First-principles data

When BN (hexagonal (layered), P63/mmc) is measured, the smallest direct gap is 6.42 eV (film, 300 K, photocurrent excitation spectroscopy).
Task: estimate the HSE result for h-BN (P63/mmc) (+1% uniaxial strain along [0001]).
Answer: calculated direct band gap 4.893 eV